formula & space group & system & theory & remark & net magnetic moment μ [Bohr magnetons per atom] & measured \\
\hline
Cu2Sb-type manganese aluminum germanide & - & - & LDA & - & 0.55 & saturation moment per atom = 0.567 μB (Cu2Sb type) \\
orthorhombic Fe5Ni6Al & Immm & - & HSE06 & - & 1.57 & - \\
tetragonal Mn4FePtPd4 & P4mm & - & PBEsol & not the ground state & 2.01 & - \\
L10 NiFe & - & uniaxially strained by +1.5% along [100] & r²SCAN & not the ground state & 0.07 & unstrained Fe0.5Ni0.5 (alloy, Fm-3m): saturation moment per atom = 1.56 μB (single crystal, 300 K, disordered, volume magnetization) \\
triclinic C20H12N4NiS8 & P-1 & 1 GPa & LDA & - & 0.01 & - \\
rhombohedral AlCuF6 & R-3 & - & r²SCAN & - & 0.25 & - \\
trigonal K2PbMnV2O8 & P-3m1 & - & PBEsol+SOC & - & 0.36 & - \\
orthorhombic MnGe2SeTe2 & Immm & - & PBEsol & not the ground state & 0.83 & - \\
CaFe3O4 & Pm-3m & spins parallel & PBEsol & - & 1.50 & - \\
NaMnPO5 & P-1 & +4.5% shear strain between [001] and [010] & r²SCAN & - & 0.00 & - \\
cubic TiAg & Fd-3m & - & rev-vdW-DF2 & - & 0.65 & - \\
triclinic RbCrSnSe4 & P1 & ordered P1 structure with 56% unlike-atom pairs & PBEsol & - & 0.43 & - \\
orthorhombic Mn4CoGe & Cmmm & - & r²SCAN & - & 1.87 & - \\
LaMnIn5 & P4/mmm & -0.5% biaxial strain in the (100) plane & rMS-RPBEl & - & 0.44 & - \\
monoclinic MnAu3Al & P21/m & - & PBEsol & - & 0.79 & - \\
orthorhombic FeCoPtAu5 & Pmm2 & - & HSE06 & - & 0.73 & - \\
trigonal Pt3Ir2Co5 & P3m1 & (0001) biaxial strain, ε = +0.75% & r²SCAN & - & 1.15 & - \\
cubic Ti6Ga2C & Fm-3m & - & BLYP & doubtful: the smearing may have much effect on the result & 0.11 & - \\
orthorhombic Nd2Co2Al & Immm & 10 GPa & PBEsol & - & 1.16 & - \\
orthorhombic VFe3PtNi & Pmm2 & 2.5 GPa & GAM & doubtful & 1.19 & - \\
inverse Heusler Mn2CoGe & F-43m & - & LDA & - & 0.75 & saturation moment per atom = 0.7475 μB (polycrystal, 5 K, SQUID) \\
triclinic NiMn2NbO6 & P1 & - & PBEsol & - & 0.10 & - \\
CoPt2Ni & P4/mmm & - & PBEsol+SOC & - & 0.75 & - \\
FeWO4Cl & Pmmn & spins 90° spiral & LDA & - & 0.00 & - \\